Simulation summary

compound & symmetry & system & theory & remark & result & observed \\
\hline
AlAsBN & No. 187 & - & rVV10 & - & electron effective mass m* 0.17 mₑ & - \\
MnFeNi6 & P4/mmm & -3.6% biaxial strain in the (001) plane & DFT (PBE) & - & near-Fermi-level density of states (DOS, window half-width ≈ 0.2 eV) 0.684 states/eV per atom; near-E$_F$ spin polarization -40.67 %; highest spin moment of any atom 3.337 Bohr magnetons & - \\
Ga$_3$InP$_4$ & No. 6 & - & DFT (PBE) & - & directional harmonic mean hole mass ⟨1/m$_h$*⟩⁻¹ 0.216 mₑ & - \\
Ga2TeSe & P-6m2 & - & PBE+D3(BJ) & without LO-TO splitting & top zone-centre optical mode 293 cm^-1 & - \\
wurtzite AlSb & - & (0001) biaxial strain, ε = +1% & DFT (PBE) & - & V/N 31 Å³/atom & unstrained AlSb (F-43m): volume 28.86 Å³/atom (diffraction) \\
Ge$_3$Si$_7$VW$_4$ & No. 8 & (100) biaxial strain, ε = -1.2% & DFT (PBEsol) & - & length of lattice vector a 19.94 Å; lattice parameter b 4.498 Å; lattice constant c 4.509 Å; density 9.921 g/cm³; mean nearest-neighbor separation 2.569 Å; minimum first-shell distance around W 2.584 Å & - \\
O$_2$SeTe & No. 123 & - & DFT (PBE) & - & near-Fermi-level density of states (DOS, window half-width ≈ 0.2 eV) 0.788 states/eV per atom; mean Fermi speed 3.664 10⁵ m/s & - \\
NbSe$_2$Te$_6$W$_3$ & No. 6 & - & r2SCAN meta-GGA & - & near-Fermi-level density of states (DOS, window half-width ≈ 0.4 eV) 0.295 states/eV per atom & - \\
MgS$_2$Sn & No. 123 & - & MACE-MPA-0 (machine-learned potential) & - & incompressibility 55 GPa & - \\
C$_2$SiTi & No. 115 & - & r2SCAN meta-GGA & - & theoretical lowest direct bandgap 0.820 eV & - \\
La$_3$NbO$_7$ & No. 63 & uniaxial [100] strain of +1.2% & r2SCAN meta-GGA & doubtful & electron effective mass m* 1.55 mₑ & - \\
NbS$_2$Se$_2$W & No. 156 & - & rSCAN & - & near-Fermi-level density of states (DOS, window half-width ≈ 0.2 eV) 0.451 states/eV per atom & - \\
rhombohedral graphite (C) & No. 166 & initial space group C2/m & optB88-vdW & - & arithmetic mean of the Voigt and Reuss shear moduli 112.4 GPa; VRH-averaged elastic modulus E 271.9 GPa; total energy with respect to the diamond structure 29.36 meV/atom; Poisson's ratio (Voigt–Reuss–Hill average) 0.210 & C (diamond, Fd-3m): shear modulus 535.7 GPa, Young's modulus 1100 GPa (approximate value), Poisson's ratio 0.07 (298 K) \\
Mo$_2$NbSe$_8$W & No. 25 & (010) biaxial strain, ε = -1.5% & r2SCAN+D3(BJ) & - & V/N 20 Å³/atom & - \\
CuInNiSn & No. 31 & at the lattice parameters of AgCuNiSn & rev-vdW-DF2 & - & near-Fermi-level density of states (DOS, window half-width ≈ 0.2 eV) 0.373 states/eV per atom & - \\
CdO$_6$Sn$_2$Zn & No. 146 & uniaxial [0001] strain of +2.4% & DFT-LDA & - & energy difference ΔE with respect to the unstrained lattice 2.817 meV/atom; uniaxial tensile stress (negative in compression) 3.483 GPa & - \\
ReTe$_4$Ti & No. 187 & at a pressure of 0.5 GPa & DFT (PBEsol) & - & near-Fermi-level density of states (DOS, window half-width ≈ 0.2 eV) 0.715 states/eV per atom; near-E$_F$ spin polarization 1.81 %; highest spin moment of any atom 0.194 Bohr magnetons & - \\
O$_{10}$Ta$_3$V & No. 38 & (001) biaxial strain, ε = +0.8% & DFT (PBEsol) & - & V/N 16 Å³/atom & - \\
PbPtSeTe & No. 123 & - & DFT (PBEsol) & - & lowest Γ-point phonon frequency excluding acoustic modes (imaginary reported as negative) -66.03 cm^-1 & - \\
ScGaAl2N4 & P2/m & - & PET-MAD-S 1.6 (machine-learned potential) & - & enthalpy of formation -1.3 eV/atom & - \\
Al$_{12}$Eu$_2$Mn$_5$ & No. 166 & - & PBE+U & - & length of lattice vector a 9.154 Å; lattice constant c 13.18 Å & - \\
CoAuIn2 & Cmmm & - & r2SCAN+rVV10 & doubtful: it includes the strain energy of another functional's geometry & enthalpy of formation 0.0 eV/atom & - \\
O$_9$TeW$_2$ & No. 74 & Imma-ordered, unlike-pair fraction 44% & DFT-LDA & doubtful: it includes the strain energy of another functional's geometry & enthalpy of formation -2.0 eV/atom & - \\
Al4P2AsSb & Pmm2 & -3% biaxial strain in the (010) plane, other dimensions held & GFN1-xTB (tight binding) & - & lowest Γ-point phonon frequency excluding acoustic modes (imaginary reported as negative) -45.78 cm^-1 & - \\